DFT results

| Compound | Symmetry | Case | experimental value | Method | Remark | Result |
|---|---|---|---|---|---|---|
| Nb4AlC3 | P63/mmc | dilute B solute | - | DFT-r2SCAN | - | heat of solution of B on C's site -1.12 eV; heat of solution of B on C's site at saturation 0.13 eV; change of volume by one atom of B on C's site 1.3 Å³ |
| Hf₃HgN | Cmcm | - | - | DFT-r2SCAN | - | net moment 0.00 μB per atom |
| Cr₃(PO₄)₂ | P2₁/c | (102̄) surface | - | r²SCAN+U | - | surface energy 0.74 J/m² |
| Sc₂MoO₆ | P321 | - | - | DFT-r2SCAN | - | density 4.48 g/cm³; energy above competing phases 32 meV/atom; cohesive energy 6.47 eV/atom |
| Sc₂Co₁₂P₇ | P6̄ | (101̄0) surface | - | DFT-r2SCAN | - | adsorption energy of whole NH3 in r2SCAN -1.13 eV |
| Hg₄Te₂SeS | I4̄2m | - | - | r²SCANh | - | energy of formation -0.23 eV per atom |
| MgPd6Sb | P4/mmm | (201) surface | - | RPBE | - | adsorption energy of CO by RPBE -1.69 eV |
| BaZn(BO₃)F | P6̄ | - | optical gap = 5.56 eV (UV cut-off) | DFT-HSE06 | - | computed band gap 5.44 eV |
| chalcopyrite CuInS2 | I-42d | - | - | r²SCANh | - | net moment 0.00 μB per atom |
| ErCu3Se3 | P-31m | (11-22) surface | - | DFT-r2SCAN | - | surface energy 0.44 J/m² |
| Ba₂Ca₄Co₆I₃ | P6̄m2 | (0001) surface | - | DFT-r2SCAN | - | surface energy 0.30 J/m² |
| Zr4CN | Imma | (110) surface | - | DFT-r2SCAN | on (110), nearest to Zr | barrier to splitting adsorbed H2O in r2SCAN 0.11 eV; transition-state energy for splitting H2O in r2SCAN -0.727 eV |
| Mg₃BN₃ | P4/mmm | - | - | GW (G0W0@r²SCAN) | - | computed band gap 1.90 eV |
| B2 IrAl | - | - | - | DFT-r2SCAN | - | shear modulus 131 GPa; Young's modulus 335 GPa |
| Nb2CuSi2 | P4/mbm | - | - | DFT-r2SCAN | - | energy of formation -0.40 eV per atom |
| Y₅Pb₃ | P6₃/mcm | (112̄2) surface | - | DFT-r2SCAN | - | work function 3.52 eV |